DFT-LDA predicts that HfSi4Zr3 in Pm (in the HfTi3Si4 lattice) has a DOS within ~0.2 eV of EF of 0.222 states/eV per atom.

BLYP gives C5Nb4V in R-3m (+2% biaxial strain in (11-20), no Poisson relaxation) a DOS within ~0.2 eV of EF of 0.458 states/eV per atom.

r²SCAN gives body-centered cubic tantalum metal a DOS within ~0.2 eV of EF of 1.255 states/eV per atom and a mean magnitude of the group velocity on the Fermi surface of 6.170 10⁵ m/s.

RPBE gives AlInTe3 in P6_3/mmc (remark: doubtful) a DOS within ~0.2 eV of EF of 0.103 states/eV per atom.

Experimentally, Co (Im-3m) has an ordered moment of 1.7 μB (film, for Co). WC gives Co in Im-3m a DOS within ~0.2 eV of EF of 1.504 states/eV per atom, a mean magnitude of the group velocity on the Fermi surface of 3.178 10⁵ m/s, a spin polarization P close to the Fermi level of -80.22 % and a maximum atom-resolved spin moment of 1.781 Bohr magnetons.

GGA-PBEsol gives Hf4PtSi3 in Pm (+4.5% biaxial strain in the (001) plane, other dimensions held) a DOS within ~0.2 eV of EF of 0.626 states/eV per atom.

SCAN gives Ti3Mo4 in C2/m a DOS within ~0.2 eV of EF of 1.070 states/eV per atom.

GGA-PBEsol predicts that a 2D form of AsClFe2 (+1.6% uniaxial strain along the shortest lattice vector, other dimensions fixed) has a DOS within ~0.2 eV of EF of 0.490 states/eV per atom, a spin polarization P close to the Fermi level of 37.95 %, a maximum atom-resolved spin moment of 2.345 Bohr magnetons, an E_strain of 0.951 meV/atom and a uniaxial stress (tension positive) of 0.734 N/m.

GGA-PBEsol gives CNTiW in P3m1 a DOS within ~0.2 eV of EF of 0.451 states/eV per atom, a mean magnitude of the group velocity on the Fermi surface of 2.347 10⁵ m/s, a spin polarization P close to the Fermi level of -4.71 % and a maximum atom-resolved spin moment of 0.411 Bohr magnetons.

TPSS gives C3GeHf3Sn in R3m a DOS within ~0.2 eV of EF of 0.241 states/eV per atom.

GGA-PBE predicts that RuTiS4 in Cmmm (at 7.5 GPa) has a DOS within ~0.2 eV of EF of 0.606 states/eV per atom.

r²SCAN gives hafnium ditelluride (HfTe2) in P-3m1 (+2.4% strain along [0001], no Poisson relaxation) a DOS within ~0.2 eV of EF of 0.223 states/eV per atom and a mean magnitude of the group velocity on the Fermi surface of 4.718 10⁵ m/s.

DFT-LDA predicts that Au2NiPt in P-6m2 has a DOS within ~0.2 eV of EF of 0.991 states/eV per atom, a mean magnitude of the group velocity on the Fermi surface of 3.388 10⁵ m/s, a spin polarization P close to the Fermi level of -41.57 % and a maximum atom-resolved spin moment of 0.289 Bohr magnetons.

WC predicts that AuGaLi2 in F-43m (at 5 gigapascals) has a DOS within ~0.2 eV of EF of 0.282 states/eV per atom and a mean magnitude of the group velocity on the Fermi surface of 10.69 10⁵ m/s.

r²SCAN gives B2C6Rb in Amm2 a DOS within ~0.2 eV of EF of 0.220 states/eV per atom.

GGA-PBE gives GaAl in Pm-3m a DOS within ~0.2 eV of EF of 0.431 states/eV per atom.

RPBE predicts that AsGaTi6 in P-6m2 has a DOS within ~0.2 eV of EF of 0.890 states/eV per atom.

GGA-PBEsol gives BNi6Si2 in P-62m a DOS within ~0.2 eV of EF of 0.440 states/eV per atom.

r²SCAN predicts that rocksalt gallium(III) arsenide in Fm-3m has a DOS within ~0.2 eV of EF of 0.530 states/eV per atom, a mean magnitude of the group velocity on the Fermi surface of 9.249 10⁵ m/s and an energy difference ΔE with respect to the zincblende phase of 418.3 meV/atom.

r²SCAN predicts that niobium dioxide (NbO2) in I4_1/amd ((001) biaxial strain, ε = -1%) has a DOS within ~0.2 eV of EF of 0.224 states/eV per atom, an E_strain of 5.523 meV/atom and a half-trace of the in-plane stress tensor (compression negative) of -7.766 GPa.

rSCAN predicts that indium(III) antimonide (InSb) in Pmmn (uniaxial strain ∥ [010]: -2%) has a DOS within ~0.2 eV of EF of 0.406 states/eV per atom and a mean magnitude of the group velocity on the Fermi surface of 11.18 10⁵ m/s.

GGA-PBEsol predicts that AlN2Nb in P-3m1 (+2.4% biaxial strain in (0001), no Poisson relaxation) has a DOS within ~0.2 eV of EF of 0.291 states/eV per atom and a mean magnitude of the group velocity on the Fermi surface of 4.296 10⁵ m/s.

MS2 gives PS2SbTa2 in Cm ([010], [100] shear strain component = +1.5%) a DOS within ~0.2 eV of EF of 0.328 states/eV per atom.

GGA-PBEsol gives CHf2N3SiTi3 in Imm2 a DOS within ~0.2 eV of EF of 0.411 states/eV per atom.

MS2 predicts that IrRh2Sn in I4/mmm (uniaxial strain ∥ [001]: +3.6%) has a DOS within ~0.2 eV of EF of 1.115 states/eV per atom and a mean magnitude of the group velocity on the Fermi surface of 2.404 10⁵ m/s.

PBE+D3(BJ) gives zinc germanium nitride (ZnGeN2) in P-6m2 (in the ZnSiN2 lattice) (remark: doubtful) a DOS within ~0.2 eV of EF of 0.278 states/eV per atom.

GGA-PBEsol gives CoFeNbSi in F-43m (uniaxial strain ∥ [110]: -3%) a DOS within ~0.2 eV of EF of 0.331 states/eV per atom, a mean magnitude of the group velocity on the Fermi surface of 2.471 10⁵ m/s, a spin polarization P close to the Fermi level of 76.11 %, a maximum atom-resolved spin moment of 1.082 Bohr magnetons, an E_strain of 7.969 meV/atom and a uniaxial stress (tension positive) of -6.721 GPa.

GGA-PBEsol gives AsCNbW in Pmma a DOS within ~0.2 eV of EF of 0.544 states/eV per atom.

DFT-LDA predicts that Cu5NiSn2 in Pmm2 has a DOS within ~0.2 eV of EF of 0.345 states/eV per atom.

GGA-PBE predicts that Pb3Bi2 in P-3m1 (remark: doubtful) has a DOS within ~0.2 eV of EF of 0.393 states/eV per atom.

WC gives Si2Sn in P-3m1 a DOS within ~0.2 eV of EF of 0.262 states/eV per atom.

Measurements on Mn3Ga (D0_22, I4/mmm) find an ordered moment of 3.29 μB (for Mn, 2b site, total magnitude, tilted 21 deg from c-axis, neutron diffraction). GGA-PBE predicts that Mn3Ga in Pm has a DOS within ~0.2 eV of EF of 0.880 states/eV per atom and a maximum atom-resolved spin moment of 2.329 Bohr magnetons.